crystal; space group; case; method; result; lab value
Pb3SbF9; P4/nmm; -; r2SCAN+rVV10; magnetization M 0.00 μ_B/atom; -
WMoSe2S2; Pmc21; temperature: 300, mass of: W, mass: 96.0; Boltzmann equation in r2SCAN+rVV10, with W's mass set to 96; "directionally averaged κL at 300 K from the r2SCAN phonon BTE with one element's mass altered 50.93 W m-1 K-1; r2SCAN Boltzmann-transport lattice thermal conductivity κl along the best-conducting direction at 300 K after mass substitution on one element 76.73 W m-1 K-1; smallest principal component of the lattice thermal conductivity tensor at 300 K from the Boltzmann transport equation with r²SCAN and a modified mass for one element 3.63 W m-1 K-1; lattice thermal conductivity anisotropy κ_max/κ_min at 300 K with one element's mass changed (BTE, r2SCAN) 21.12; orientationally averaged lattice thermal conductivity κl at 300 K with monoisotopic elements and mass substitution on one species (Peierls–Boltzmann equation, r2SCAN) 56.52 W m-1 K-1; mean phonon Γ/ω at 300 K (r2SCAN BTE, atomic mass of one species altered) 0.20 %"; -
Zr₇HfO₁₂S₄; P222₁; -; r2SCAN; calculated band gap 1.53 eV; -
Ti₃K₂O₇; P2₁/m; -; r2SCAN+U; heat of formation -3.03 eV/atom; -
HgSr₂Ge; Fm-3m; temperature: 300; Boltzmann equation in r2SCAN; "average κL (r2SCAN, 300 K) 0.94 W m-1 K-1; lattice thermal conductivity along the least conductive direction at 300 K (BTE, r2SCAN) 0.94 W m-1 K-1; κL anisotropy (max/min) at 300 K from the r²SCAN phonon BTE 1.00; average phonon broadening relative to mode frequency at 300 K from the BTE with the r2SCAN functional 5.63 %; fractional contribution of intermode tunnelling to κph at T = 300 K from the phonon Boltzmann equation in r2SCAN 13.12 %"; -
(2 1 0)-oriented SnRuMn surface; F-43m; -; r2SCAN; surface energy per unit area 1.14 J/m²; -
BiY₃Sb₂; Immm; -; r2SCAN; magnetization M 0.00 μ_B/atom; -
Ta₂ThCaO₈; C2; -; PBEsol; "shear modulus 66 GPa; Young's modulus 172 GPa"; -
Al₂ZnSiN₄; Pmc2₁; -; r2SCAN; highest principal lattice thermal conductivity (LTC) at 300 K from an r2SCAN phonon BTE calculation 58.39 W m-1 K-1; -
Ti₂Hf₄Cu₉Na₃O₁₈; C2; -; r2SCAN; magnetization M 0.00 μ_B/atom; -
Zn₂CaBaO₄; P2₁/c; -; r2SCAN; average volume per atom 14.0 Å³/atom; -
(2 1 1)-oriented ReMo₄Si₃ surface; I4/mcm; -; r2SCAN; surface energy per unit area 2.49 J/m²; -
CoCaGe; P4/nmm; -; r2SCAN; "maximum local magnetic moment 1.29 μB; Js 0.00 T; abs(P(EF)) 0.00 %; min(E_non-FM) − EFM -53 meV per magnetic atom"; -
Tc3O8; Pmma; -; r2SCAN; magnetization M 0.00 μ_B/atom; -
OsZrTe; F-43m; -; TASK; calculated energy difference ΔEg between the smallest direct and fundamental band gaps in TASK 0.18 eV; -
Tl₂Si₂O₅; Fm-3m; -; r2SCAN; "theoretical density 4.83 g/cm³; formation energy with respect to competing phases -6 meV per atom; cohesive energy per atom 5.40 eV/atom"; -
CuTeCl₅; P4/n; -; r2SCAN+U+rVV10; magnetization M 0.00 μ_B/atom; -
CrCuP₂S₆; P2₁/c; -; r2SCAN+rVV10; average volume per atom 19.7 Å³/atom; CrCuP2S6 (Pc): volume = 19.53 Å³/atom (diffraction)
NbNaO₂; P6₃/mmc; -; r2SCANh, of the electrons alone, at long wavelengths; "Δn 1.332; index of refraction 2.755"; -
(01-12)-oriented PbRb₂F₆ surface; P-3m1; -; r2SCAN; surface energy per unit area 0.20 J/m²; -
Mo₂V₂O₁₁; R-3m; -; r2SCAN+rVV10; "min. optical phonon freq. (Γ point) -460 cm^-1; highest Γ-point phonon frequency including LO–TO splitting 1035 cm^-1"; -
Pb4La4Ti7O24; P3; (10-10) surface; r2SCAN; surface energy per unit area 1.08 J/m²; -
Ni₂Tl₂O₇; Imma; -; r2SCAN+U; "theoretical density 9.06 g/cm³; formation energy with respect to competing phases 104 meV per atom"; -
W₄TaSi₉P; I4mm; -; r2SCAN; compression modulus 222 GPa; -
Ir₂Te₅; Pbcn; -; Meep, on r2SCAN+rVV10; "365 nm extinction ratio as a wire-grid polarizer 43.3 dB; wire-grid transmittance T at λ = 365 nm 62 %"; -
D03 Fe₃Si; -; -; r2SCAN; "theoretical density 7.31 g/cm³; formation energy with respect to competing phases 15 meV per atom; cohesive energy per atom 4.87 eV/atom; DOS at the Fermi level 0.69 per eV per atom"; density = 7.15 g/cm³ (gupeiite)
AlWC₂; P6₃/mmc; -; r2SCAN; "theoretical density 9.91 g/cm³; formation energy with respect to competing phases 279 meV per atom; cohesive energy per atom 6.60 eV/atom; DOS at the Fermi level 0.64 per eV per atom"; -
Ga₂Ti₅C₃; R-3m; -; r2SCAN; compression modulus 163 GPa; -
cubic RuTe₂; -; temperature: 600, bands: hse06, carriers: holes, doping: 21; phonons at Γ and the response to a field (r2SCAN); "static dielectric constant used in AMSET 24.2; effective polar-optical-phonon (POP) energy 30 meV"; -
(10-10)-oriented PbRaF₆ surface; R-3; -; r2SCAN; surface energy per unit area 0.33 J/m²; -
Cs₄Al₂O₆; C2; -; r2SCAN0; magnetization M 0.00 μ_B/atom; -
AuHgCd2; I4/mmm; (301) surface; r2SCAN; electron work function 4.23 eV; -